Calculated properties

Within r2SCAN, TaTi4W5 [P4/mmm, No. 123] is found to have a volume of 16 Å³/atom.
Within r2SCAN+D4, MgZn5S4Se2 [P3m1, No. 156] (at 1 GPa) is found to have a calculated smallest direct gap of 2.182 eV.
Al2B4SbPAs4 [Cm, No. 8] was studied in r2SCAN, where its energy of formation equals -0.1 eV/atom.
Au4Mg3 [Immm, No. 71] (on the lattice of Au4Ag3) was studied in HSE06, where its density of states within about 0.2 eV of the Fermi level equals 0.232 states/eV per atom.
Within EAM (force field), Ta7Fe6 [R-3m] is found to have a volume of 14 Å³/atom.
Within PBEsol, Ti3Ru4Ni2Al3 [P-3m1, No. 164] (P-3m1 order with 33% unlike pairs) is found to have a density of states within about 0.4 eV of the Fermi level of 0.445 states/eV per atom, a spin polarisation near the Fermi level of 2.10 %, a largest spin moment on one atom of 0.146 μB and an energy relative to the P-3m1 order with 67% unlike pairs of -2.725 meV/atom.
CeCu2P2 [I4/mmm] was studied in PET-OMat-S (machine-learned potential), where its shear modulus (Hill average) equals 42.58 GPa, its Young's modulus (Hill average) equals 111.9 GPa, its elastic constant C11 equals 180.2 GPa, its elastic constant C12 equals 62.98 GPa, its elastic constant C13 equals 77.11 GPa and its elastic constant C33 equals 118.7 GPa.
SrLaCu2Ge12 [I4/mmm, No. 139] (+0.5% biaxial strain in the (100) plane) was studied in r2SCAN, where its density of states within about 0.4 eV of the Fermi level equals 0.385 states/eV per atom, its energy relative to the unstrained cell equals 0.159 meV/atom and its mean in-plane stress, positive in tension equals 0.373 GPa.
Within MACE-MPA-0 (machine-learned potential), Sr4Au2O [P2_1/m, No. 11] is found to have an energy of formation of -1.2 eV/atom.
Within r2SCAN+D3(BJ), Sn5C4O [R-3m, No. 166] is found to have a volume of 14 Å³/atom.
Pb3HgZn3S7 [R3m, No. 160] (on the lattice of Cd3HgZn3S7) was studied in PBEsol, where its calculated smallest direct gap equals 0.649 eV.
AlB2-type MoB2 was studied in HSE06, where its density of states within about 0.2 eV of the Fermi level equals 0.395 states/eV per atom and its mean Fermi velocity equals 7.844 10⁵ m/s.
Cs2La2OSe3 [P3m1, No. 156] was studied in PBEsol, where its mean electron mass equals 0.67 m_e.
ScCoZn [Imma] was studied in SevenNet-0 (machine-learned potential) (remark: without LO-TO splitting), where its top optical phonon equals 293 cm-1.
Within PBEsol, Li4FeAs2 [Immm] (remark: without LO-TO splitting) is found to have a top optical phonon of 367 cm-1.
diamond-cubic Ge was studied in PBEsol, where its volume equals 23 Å³/atom. Experiment gives it a volume of 22.64 Å³/atom (298 K, diffraction).
C6H18SSi2 [C2/c, No. 15] (at 4 GPa) was studied in r2SCAN+rVV10, where its volume equals 8 Å³/atom. Experimentally, C6H18SSi2 (C2/c) at ambient pressure has a volume of 10.43 Å³/atom (100 K, diffraction).
Within PET-OMat-S (machine-learned potential), CrCu3 [Pmmn] (+1% biaxial strain in the (001) plane) is found to have an energy relative to the unstrained cell of 1.654 meV/atom and a mean in-plane stress, positive in tension of 2.108 GPa.
CdZn6Se7 [R3m] was studied in r2SCAN+SOC, where its calculated band gap equals 1.3 eV.
Within PBEsol, Ag5Pd3Al [Imm2, No. 44] (-2.4% biaxial strain in the (010) plane) is found to have a density of states within about 0.2 eV of the Fermi level of 0.285 states/eV per atom, an energy relative to the unstrained cell of 11.19 meV/atom and a mean in-plane stress, positive in tension of -4.565 GPa.
Ta2MnPd9 [I4/mmm, No. 139] (+2.4% uniaxial strain along [100]) was studied in r2SCAN+rVV10 (remark: not the ground state), where its calculated band gap equals 0.0 eV.
GeI3 [R-3, No. 148] (-1.5% biaxial strain in the (10-10) plane) was studied in evGW0@r2SCAN, where its calculated band gap equals 4.1 eV.
CaCo2Ga2 [I4/mmm, No. 139] was studied in HSE06, where its density of states within about 0.2 eV of the Fermi level equals 0.081 states/eV per atom, its shear modulus (Hill average) equals 48.50 GPa, its Young's modulus (Hill average) equals 121.6 GPa, its elastic constant C11 equals 213.0 GPa, its elastic constant C12 equals 16.89 GPa and its elastic constant C13 equals 46.71 GPa.
Within optPBE-vdW, TiNiPt2AlGa [Pmm2, No. 25] (Pmm2 order with 50% unlike pairs) (remark: doubtful: it includes the strain energy of another functional's geometry) is found to have an energy of formation of -0.6 eV/atom.